Simulation summary

orthorhombic TaRuZnNi (No. 47) was studied in hybrid DFT (HSE06) (remark: doubtful: it includes the strain energy of another functional's geometry), where its formation enthalpy equals -0.28 eV atom⁻¹.
cubic Au3Cu (No. 221) was studied in HISS, where its cell volume per atom equals 16.2 A^3/atom. Experiment gives it a volume of 15.76 Å³/atom (diffraction).
Within DFT (PBEsol), tetragonal PdNiSn4 (No. 123) is found to have a bulk modulus B0 of 93 GPa.
cubic MnAl (No. 221) was studied in TPSS, where its net magnetic moment μ equals 1.50 μ_B/atom.
Within DFT-LDA, tetragonal TiZn2Si (No. 123) is found to have a ΘD (elastic) of 510.2 K.
Within DFT (PBEsol), RhCuAs (F-43m) is found to have a density of states N(E) averaged over approximately EF ± 0.2 eV of 0.644 states/eV per atom, an average vF of 6.028 10⁵ m/s, a GH of 26.79 GPa, a polycrystalline Young's modulus (Hill) of 76.21 GPa, a c11 of 181.5 GPa and a c12 of 154.9 GPa.
trigonal HfW4Se10 (No. 164) was studied in r²SCAN+rVV10, where its cell volume per atom equals 21.4 A^3/atom.
MgSn5 (P-62m) (+1.5% uniaxial strain along [0001]) was studied in DFT (PBEsol) (remark: doubtful), where its E_strain equals 1.345 meV atom⁻¹.
Within hybrid DFT (HSE06), Cs3KAu2P2 (Pm) is found to have a formation enthalpy of -0.47 eV atom⁻¹.
Within PET-OMat-S (machine-learned potential), orthorhombic Hg2STe (No. 31) (at 1.5 GPa) is found to have a lowest zone-centre optic mode frequency (negative when imaginary) of 11.90 1/cm.
Within GFN1-xTB (tight binding), trigonal TiSi3C4 (No. 156) is found to have a harmonic mean of the directional hole effective masses of 1.247 m₀, a GH of 91.35 GPa, a polycrystalline Young's modulus (Hill) of 236.1 GPa, a c11 of 359.2 GPa and a c12 of 130.8 GPa.
Within hybrid DFT (HSE06), Zn6S5Te (P3m1) is found to have a calculated direct band gap of 1.186 eV.
rhombohedral Ti4WV3C4 (No. 160) was studied in PET-OMAD-S (machine-learned potential) (remark: doubtful: the cell is unstable against strain in DFT), where its GH equals 34.68 GPa, its polycrystalline Young's modulus (Hill) equals 97.50 GPa, its c11 equals 276.1 GPa, its c12 equals 137.3 GPa, its c13 equals 104.9 GPa and its c33 equals 307.0 GPa.
orthorhombic CsLi3Cl4 (No. 65) was studied in HISS+SOC, where its calculated band gap Eg equals 6.30 eV.
Within HISS, NaCl-type InAs is found to have a density of states N(E) averaged over approximately EF ± 0.2 eV of 0.458 states/eV per atom and an average vF of 8.991 10⁵ m/s.
tetragonal BaCa2LaIr (No. 123) was studied in DFT (r2SCAN), where its cell volume per atom equals 37.7 A^3/atom.
tetragonal La2Ru4ZnGe3 (No. 115) was studied in hybrid DFT (HSE06), where its density of states N(E) averaged over approximately EF ± 0.2 eV equals 0.309 states/eV per atom.
monoclinic Nb3SeS8 (No. 12) was studied in r²SCAN+D3(BJ), where its formation enthalpy equals -0.83 eV atom⁻¹.
monoclinic ScNbO4 (No. 12) was studied in DFT (r2SCAN), where its cell volume per atom equals 13.8 A^3/atom.
Within DFT (PBEsol), Ag2CrInO4 (C2/m) (remark: not the ground state) is found to have a formation enthalpy of -1.16 eV atom⁻¹.
Within DFT (PBEsol), CsAcSe2 (P63/mmc) is found to have a lowest zone-centre optic mode frequency (negative when imaginary) of 25.84 1/cm, a mean high-frequency relative permittivity of 5.112, a long-wavelength index of refraction (isotropic average) of 2.261 and an optical anisotropy Δn (ne − no) of -0.180.
Within MS-B86bl, tetragonal Pb3ZnSe4 (No. 121) is found to have a formation enthalpy of -0.34 eV atom⁻¹.
hexagonal YSH (No. 187) (+0.8% biaxial strain in the (11-20) plane) was studied in AM05, where its cell volume per atom equals 14.8 A^3/atom.
orthorhombic MgZr2Ta (No. 65) was studied in DFT (PBEsol), where its density of states N(E) averaged over approximately EF ± 0.2 eV equals 0.985 states/eV per atom, its average vF equals 2.953 10⁵ m/s, its GH equals 34.75 GPa, its polycrystalline Young's modulus (Hill) equals 91.97 GPa, its unscreened plasma energy averaged over polarisation directions equals 4.122 eV and its direction-averaged ρλ equals 12.81 10⁻¹⁶ Ω m².
rhombohedral NaIrS2 (No. 166) was studied in PET-OMAD-S (machine-learned potential), where its cell volume per atom equals 17.5 A^3/atom.
Within mBJ, monoclinic Mg4Zn2S4TeSe (No. 8) is found to have a calculated direct band gap of 3.874 eV.
Cd2HgZnSe4 (P-4m2) was studied in PBE0@PBE, where its calculated direct band gap equals 1.748 eV.
Within N12, KCaBN2 (I-4m2) (remark: without LO-TO splitting) is found to have a highest-frequency Γ mode without LO–TO splitting of 1700 1/cm.
Within HISS, orthorhombic Sc2TiSe4 (No. 65) is found to have a maximum local spin moment of 1.198 Bohr magnetons.
Within DFT (PBEsol), monoclinic Na6Al2As3P (No. 8) is found to have a cell volume per atom of 23.5 A^3/atom.
Within DFT (r2SCAN), Li2Na2HfTe4 (C222) is found to have a calculated direct band gap of 3.064 eV.
LaZnPO (R-3m) (-1.5% uniaxial strain along [11-20]) was studied in r²SCAN+D3(BJ), where its calculated direct band gap equals 1.461 eV. As measured, unstrained LaZnPO (P4/nmm) has a band gap of 1.5 eV (approximate).